magnesite (CMgO<sub>3</sub>) [R-3c] by GGA-PBEsol (remark: without LO-TO splitting) → highest phonon wavenumber at q = 0 (without LO–TO splitting) 1448 cm-1 [measured: highest zone-centre phonon 1446 cm⁻¹ (single crystal, Raman)]
Mg<sub>2</sub>O<sub>6</sub>SrTe [R-3] by GGA-PBEsol (remark: without LO-TO splitting) → highest phonon wavenumber at q = 0 (without LO–TO splitting) 720 cm-1
PbBrI [R-3m] by rVV10 (remark: without LO-TO splitting) → highest phonon wavenumber at q = 0 (without LO–TO splitting) 131 cm-1
W5Fe [P4/mmm] by HSE (remark: without LO-TO splitting) → highest phonon wavenumber at q = 0 (without LO–TO splitting) 273 cm-1
AgAlS<sub>2</sub> [P3m1] by r²SCAN (remark: without LO-TO splitting) → highest phonon wavenumber at q = 0 (without LO–TO splitting) 445 cm-1
PSe<sub>4</sub>Y [P-1], at 0.5 gigapascals by HSE06+D3 (remark: without LO-TO splitting) → highest phonon wavenumber at q = 0 (without LO–TO splitting) 489 cm-1
AlAs<sub>2</sub>Ga<sub>5</sub>P<sub>4</sub> [P3m1], -1% [11-20] uniaxial strain by GGA-PBEsol (remark: without LO-TO splitting) → highest phonon wavenumber at q = 0 (without LO–TO splitting) 456 cm-1
zinc-blende CaTe by HSE (remark: without LO-TO splitting) → highest phonon wavenumber at q = 0 (without LO–TO splitting) 176 cm-1
GaN<sub>2</sub>Y [R3m] by GGA-PBEsol (remark: without LO-TO splitting) → highest phonon wavenumber at q = 0 (without LO–TO splitting) 686 cm-1
trigonal BaSi2 [P-3m1], +5.4% shear strain between [0001] and [1-100] by r²SCAN (remark: without LO-TO splitting) → highest phonon wavenumber at q = 0 (without LO–TO splitting) 411 cm-1 [measured: BaSi2 (orthorhombic, Pnma): highest zone-centre phonon 486 cm⁻¹ (film, Raman microscopy)]
BiSSbTe<sub>2</sub> [Cm] by rVV10 (remark: without LO-TO splitting) → highest phonon wavenumber at q = 0 (without LO–TO splitting) 200 cm-1
ordered Sr<sub>0.5</sub>Ca<sub>0.5</sub>O<sub>2</sub> [C2] by GGA-PBEsol (remark: without LO-TO splitting) → highest phonon wavenumber at q = 0 (without LO–TO splitting) 884 cm-1